DFT results

When triclinic Li₂NiW₂O₈ (space group P-1) (-1.5% biaxial strain in the (010) plane, other dimensions held) is calculated with DFT-PBE, the max. atomic spin moment ms is 1.619 μB. When unstrained Li2NiW2O8 (triclinic, P-1) is measured, the ordered moment is 1.8 μB (for Ni, 1.5 K, neutron powder diffraction).